Calculated properties

CuGa2SiN4 (P-6m2), neutral Si vacancy, 32-atom cell, from the pure elements by PBE+D3 (remark: doubtful: it includes the strain energy of another functional's geometry) => E_form 8.16 eV
beta-Ge3N4 (P63/m) by HSE06 => calculated largest Eg near the Fermi energy 3.701 eV, calculated electronic gap between occupied and empty levels 3.701 eV
Al2B3P5 (Cm), (010) surface, 5.1 Å film by PET-OMat-S (machine-learned potential) => specific surface energy 1.05 J/m²
ordered AlAs₀.₅Sb₀.₅ (R3m, #160), neutral antisite Al on the Sb sublattice (Al_Sb), 28-atom supercell, referenced to the pure elements by LAK (remark: doubtful: it includes the strain energy of another functional's geometry) => E_form 2.70 eV
tetragonal AISe, (110) surface plane, 6.6 Å slab by PBEsol+D3(BJ) => ionization potential (IP) 5.70 eV
MgCuAl₂ (Cmcm, #63), (001) surface plane, 14.1 Å slab by PBEsol => average nearest-neighbor distance 2.531 Å, film thickness (nucleus to nucleus) 13.34 Å, minimum atomic pair distance r_min 2.474 Å
SiC (Pmma) by Tersoff (force field) => atomic volume 10.6 Å³ per atom [experimental value: SiC (24-layer polytype, R3m): volume = 10.37 Å³/atom (diffraction)]
ordered Sn₀.₅Ge₀.₅ (P3m1, #156), Sb dopant on a Ge site (Sb_Ge) (site 1 of 3), 1 in every 12 substituted by PBE (remark: doubtful: it includes the strain energy of another functional's geometry) => substitution energy 0.13 eV
cubic strontium titanium trioxide (Pm3̄m, #221), Nb dopant on a Ti site (Nb_Ti), 1 in every 8 substituted by PBEsol (remark: doubtful) => cell spin magnetic moment 0.022 μB, largest on-site spin moment 0.004 μB
ZrSnS₄ (P2/m, #10) by r2SCAN+D3(BJ) => lowest q = 0 optical phonon frequency ν_opt (minus sign if imaginary) 45.15 cm⁻¹
GaAlNP (R3m, #160), (112̄0) surface plane, 5.3 Å slab by PBE+D3(BJ) => ionization potential (IP) 5.15 eV
orthorhombic distrontium germanide, (110) surface plane, 6.6 Å slab by MACE-MPA-0+D3(BJ) (machine-learned potential) => specific surface energy 0.64 J/m²
rock-salt manganous oxide (Fm3̄m, #225), (110) surface plane, 6.3 Å slab by PBE (remark: not the ground state) => average nearest-neighbor distance 2.081 Å, film thickness (nucleus to nucleus) 4.534 Å, minimum atomic pair distance r_min 2.040 Å
ordered Sn₀.₅Ge₀.₅O₂ (Pmn2₁, #31), neutral missing O atom (v_O) (next to 3 Ge), 24-atom supercell, referenced to the pure elements by PBE => E_form 4.17 eV
InSc₂N₃ (P3m1, #156), O dopant on a N site (O_N) (next to 4 Sc), 8.33% O doping by LDA => cell parameter a 3.448 Å, length of lattice vector c 8.321 Å, mean dopant-site bond length (CN = 4) 2.109 Å, relative change in mean atomic volume 0.042 %
MgCd2ZnS4 (Cm), (010) surface, 4.0 Å film by PBEsol+D3 => electron affinity χ 3.34 eV
TiNiSi2 (Pmmn), (100) surface, 9.6 Å film by PBEsol => specific surface energy 1.51 J/m²
Ag (metallic silver) (R3̄m, #166), (112̄0) surface plane, 5.7 Å slab by PET-OMAD-S (machine-learned potential) => specific surface energy 1.20 J/m² [experimental value: Ag (Fm-3m): mean surface energy = 1.1 J/m²]
ordered W₀.₅Mo₀.₅S₁.₅Te₀.₅ (P3m1, #156), neutral missing W atom (v_W), 24-atom supercell, referenced to the pure elements by LDA (remark: doubtful: it includes the strain energy of another functional's geometry) => E_form 3.24 eV
YAgF4 (R-3m) by PBE => lowest q = 0 optical phonon frequency ν_opt (minus sign if imaginary) 58.96 cm⁻¹
scheelite-type NaO₄I, (001) surface plane, 8.8 Å slab by r2SCAN => specific surface energy 0.25 J/m²
ordered Ta₀.₅Nb₀.₅C (P6̄m2, #187) by PBEsol => bulk modulus B 299 GPa
ZrO₂ (zirconium(IV) oxide) (Pca2₁, #29) by r2SCAN+D3(BJ)-ATM => formation energy per atom -3.76 eV/atom [experimental value: ZrO2 (monoclinic, P21/c): formation enthalpy = -261.5 kcal/mol (298 K)]
YSc₄Al₂N₇ (Cm, #8), neutral antisite Y on the Sc sublattice (Y_Sc) (site 2 of 4), simulation box of 42 atoms by r2SCAN => average outward relaxation of the first-neighbor shell around the defect 0.082 Å, largest host-atom relaxation distance 0.497 Å